First-principles data

We ran HISS on NiAs-type TiS ((10-10) biaxial strain, ε = -1.6%) and found that its average volume per atom is 14.1 Å³/atom. In the lab, unstrained TiS (P63/mmc) shows a volume of 15.18 Å³/atom (diffraction). We ran PET-OMat-S (machine-learned potential) on tetragonal Zn2Ti3Si (space group P4/mmm, No. 123) and found that its shear modulus (VRH average) is 45.19 GPa, its Hill Young's modulus EH is 119.7 GPa, its C11 is 161.3 GPa, its C12 is 80.80 GPa, its C13 is 93.92 GPa and its C33 is 165.0 GPa. We ran r2SCAN on triclinic GaAg2BSSe3 (space group P1, No. 1) ((001) biaxial strain, ε = +1%) and found that its distance from silver to the furthest atom in its first coordination sphere is 2.800 Å and its out-of-plane strain normal to (001) is -1.529 %. We ran PET-OMat-S+D3(BJ) (machine-learned potential) on monoclinic AlGaSc2N4 (space group C2/m, No. 12) and found that its average volume per atom is 10.0 Å³/atom. We ran r²SCAN+D3(BJ) on trigonal PtTi3Se8 (space group P-3m1, No. 164) and found that its ρ is 6.135 g cm⁻³, its ⟨dNN⟩ is 2.540 Å, its unit-cell edge length a is 3.588 Å, its unit cell dimension c is 23.55 Å and its ⟨d⟩ from the Ti site to its 6 NNs is 2.558 Å. When CrW3Sb8 (space group P422) is calculated with PBEsol (remark: not the ground state), the electronic density of states near the Fermi level (within about 0.4 eV) is 0.659 states/eV per atom, the spin polarisation in the vicinity of the Fermi level is 3.34 %, the shear modulus (VRH average) is 53.61 GPa, the Hill Young's modulus EH is 139.9 GPa, the highest Γ-point phonon frequency of the simulation cell is 189.7 cm-1 and the highest spin magnetic moment among all atomic sites is 2.340 Bohr magnetons. We ran vdW-DF2 on CaPdF5 (space group C2/c) and found that its average volume per atom is 16.4 Å³/atom. We ran vdW-DF-C09 on cubic AlIrHfMg (space group F-43m, No. 216) and found that its average volume per atom is 16.2 Å³/atom. When tetragonal Ga5HfZr2 (space group I4mm, No. 107) is calculated with PET-OMat-S (machine-learned potential) (remark: doubtful: the cell is unstable against strain in DFT), the bulk modulus B0 is 102 GPa. When cubic TaRbF6 (space group Fm-3m, No. 225) is calculated with PBEsol, the average volume per atom is 26.1 Å³/atom. When trigonal SnAlBaH (space group P3m1, No. 156) is calculated with PET-OMat-S+D3(BJ) (machine-learned potential), the bulk modulus B0 is 42 GPa. We ran LDA on monoclinic LiNa2O3 (space group Cm, No. 8) and found that its electron band mass is 0.67 m_0. When tetragonal Cu2CoSiSe4 (space group I-42m, No. 121) is calculated with r2SCAN (remark: not the ground state), the average volume per atom is 20.8 Å³/atom. When orthorhombic CoGe2 (space group Cmce, No. 64) (+3.6% shear deformation between [001] and [100]) is calculated with HSE06, the electronic density of states near the Fermi level (within about 0.4 eV) is 0.264 states/eV per atom, the strain-induced change in total energy is 3.966 meV/atom and the τ is 2.531 GPa. When monoclinic MgSrBaB2S6 (space group Cm, No. 8) ((100) biaxial strain, ε = -1%) is calculated with PBEsol (remark: without LO-TO splitting), the highest Γ-point phonon frequency is 866 cm-1. When rhombohedral Ga3In2P3As2 (space group R3m, No. 160) ((11-20) biaxial strain, ε = +0.5%) is calculated with HSE06, the calculated Eg^dir is 0.871 eV, the strain-induced change in total energy is 0.570 meV/atom and the avg. in-plane stress (+ = tension) is 0.773 GPa. We ran r2SCAN on rhombohedral Sc2Zn3O6 (space group R3m, No. 160) and found that its lowest q = 0 optical phonon frequency ν_opt (minus sign if imaginary) is 64.65 cm-1, its average lattice thermal conductivity at 300 K is 11.05 W/mK, its κL (⊥ c, 300 K) is 13.20 W/mK and its average lattice thermal conductivity of the isotopically pure crystal at 300 K is 11.36 W/mK. When Mg2Ni3Si (space group R-3m) is calculated with RPA@r²SCAN, the ΔEf is -0.42 eV per atom. When monoclinic BiScO3 (space group Cc, No. 9) ((100) biaxial strain, ε = +3%) is calculated with PET-OMat-S (machine-learned potential), the average volume per atom is 14.7 Å³/atom. As measured, unstrained BiScO3 (C2) has a volume of 13.73 Å³/atom (diffraction). When thortveitite (Sc2Si2O7) (space group C2/m) (+3% biaxial strain in the (100) plane, other dimensions held) is calculated with LDA, the strain-induced change in total energy is 21.73 meV/atom and the avg. in-plane stress (+ = tension) is 10.31 GPa. When trigonal ordered Cd0.875Zn0.125Se (space group P3m1, No. 156) is calculated with PBEsol, the electron band mass is 0.06 m_0. We ran PET-MAD-S 1.6+D3(BJ) (machine-learned potential) on Rb4AgH5 (space group R-3m) and found that its ΔEf is -0.03 eV per atom. When tetragonal SnCd3Te4 (space group I-42m, No. 121) is calculated with PBEsol, the calculated Eg^dir is 1.441 eV. We ran PET-OMat-S (machine-learned potential) on monoclinic Ni6Ru3WMo2 (space group C2/m, No. 12) ((001) biaxial strain, ε = -2.4%) (remark: without LO-TO splitting) and found that its highest Γ-point phonon frequency is 276 cm-1.